Within DFT-PBEsol, YScCu2O2Te2 in No. 99 is found to have a formation energy of -1.78 eV per atom.
the barium copper zinc germanide Ba2CuZnGe2 in No. 187 (on the lattice of Ba2CuZnSn2) was studied in DFT-HSE06, where its N(E) within ~0.2 eV of E_F equals 0.385 states/eV per atom.
Within rVV10, Pb2TeBr2 in R-3m is found to have a minimum optical phonon frequency ω_min at the Γ point (imaginary modes negative) of 40.31 cm-1.
Within MACE-MPA-0 (machine-learned potential), intermetallic Ta2Ag in No. 129 is found to have a G_H of 42.77 GPa, a Hill Young's modulus E_H of 115.4 GPa, an elastic tensor component C11 of 198.0 GPa, an elastic tensor component C12 of 148.3 GPa, an elastic tensor component C13 of 106.4 GPa and an elastic tensor component C33 of 119.0 GPa.
Within PET-OMAD-S (machine-learned potential), the cadmium tin sulfide Cd2SnS3 in No. 164 is found to have a G_H of 28.62 GPa, a Hill Young's modulus E_H of 75.59 GPa, an elastic tensor component C11 of 109.3 GPa, an elastic tensor component C12 of 50.99 GPa, an elastic tensor component C13 of 54.17 GPa and an elastic tensor component C33 of 95.35 GPa.
Within HSE06+D3(BJ), the indium tin sulfide InSnS3 in No. 162 (remark: without LO-TO splitting) is found to have a maximum zone-center phonon frequency (no LO-TO splitting) of 367 cm-1.
Within DFT-r2SCAN, ZrSnTe in P4/nmm (remark: doubtful: it includes the strain energy of another functional's geometry) is found to have a formation energy of -0.78 eV per atom.
Within DFT-r2SCAN, LuPtGe3 in I4mm (on the lattice of LaPtGe3) is found to have a computed band gap E_g of 0.00 eV.
Within DD-r2SCANH, Mg2Cd2SeS3 in No. 1 is found to have a computed smallest direct gap of 3.399 eV.
3C-SiC in F-43m (+0.5% biaxial strain in the (110) plane) was studied in Tersoff (force field), where its V/N equals 9.9 Å³/atom. In experiments on unstrained SiC (F-43m), the volume is 10.35 Å³/atom (diffraction).
HfSn4S6Se4 in No. 156 (+1.5% biaxial strain in the (0001) plane, other dimensions held) was studied in rVV10, where its minimum optical phonon frequency ω_min at the Γ point (imaginary modes negative) equals 12.58 cm-1.
LiCdPTe4 in No. 82 (-2.4% uniaxial strain along [110]) was studied in DFT-HSE06, where its c lattice constant equals 10.71 Å, its density equals 4.603 g/cm³, its mean nearest-neighbour (NN) spacing equals 2.551 Å, its min. Cd–1NN distance equals 2.834 Å, its largest Cd–ligand distance in the first coordination shell equals 2.838 Å and its mean transverse normal strain equals 0.796 %.
Within DFT-r2SCAN, Sc2InN3 in C2/m is found to have a minimum optical phonon frequency ω_min at the Γ point (imaginary modes negative) of 130.9 cm-1, an isotropic average of the lattice thermal conductivity tensor at 300 K of 11.29 W m-1 K-1 and a mean phonon thermal conductivity κ_ph at 300 K, excluding phonon-isotope scattering of 11.30 W m-1 K-1.
wurtz-stannite Cu2CdSiS4 was studied in evGW@r2SCAN (remark: doubtful: the differences between the cells may be largely numerical noise or rounding), where its computed band gap E_g equals 2.11 eV. When Cu2CdSiS4 (Pmn21) is measured, the band gap is 2.45 eV (wurtz-stannite, 300 K, indirect).
Within BEEF-vdW, the yttrium scandium indium nitride Y2ScInN4 in No. 123 is found to have a bulk elastic modulus of 157 GPa.
Hg4ZnSSe4 in No. 160 was studied in MACE-MPA-0 (machine-learned potential), where its formation energy equals -0.28 eV per atom.
Within DFT-PBEsol, Zn4SeTe3 in P-4m2 is found to have a minimum optical phonon frequency ω_min at the Γ point (imaginary modes negative) of 47.40 cm-1, an isotropic average of the lattice thermal conductivity tensor at 300 K of 11.98 W m-1 K-1, a κ_ph(300 K) perpendicular to the c axis of 12.37 W m-1 K-1, a lattice thermal conductivity κ_L along c at 300 K of 11.21 W m-1 K-1 and a mean phonon thermal conductivity κ_ph at 300 K, excluding phonon-isotope scattering of 12.37 W m-1 K-1.
Within DFT-HSE06, Hf2PtSSe5 in No. 156 is found to have an average electron effective mass of 0.48 m0.
Ti3S2Se2Te2 in No. 156 was studied in BEEF-vdW, where its formation energy equals -1.05 eV per atom.
Within DFT-PBEsol, BeSn4SSe4 in R3m (on the lattice of BeZn4SSe4) is found to have a minimum optical phonon frequency ω_min at the Γ point (imaginary modes negative) of -68.45 cm-1.
Within DFT-PBEsol, the cesium potassium osmium oxide CsKOsO4 in No. 82 is found to have a static dielectric constant ε_0 of 5.2.
Na2Cu2ZrTe4 in C2/m was studied in DFT-r2SCAN, where its average distance from the Te site to its first coordination shell equals 2.910 Å.
the titanium zinc cobalt nitride Ti4ZnCoN2 in No. 38 (-2.4% biaxial strain in the (010) plane) was studied in DFT-HSE06, where its V/N equals 11.4 Å³/atom.
PbGe3Te8 in No. 89 was studied in optB86b-vdW (remark: doubtful: it includes the strain energy of another functional's geometry), where its mixing enthalpy with respect to I4/mcm PbTe2 and I4/mcm GeTe2 equals 6.882 meV atom⁻¹.